Mn4SnH2Si4B2O18 (P-1): calculated and measured properties

Volume: calculated: r2SCAN+U 11 Å³/atom | experiment: 10.94 Å³/atom (diffraction)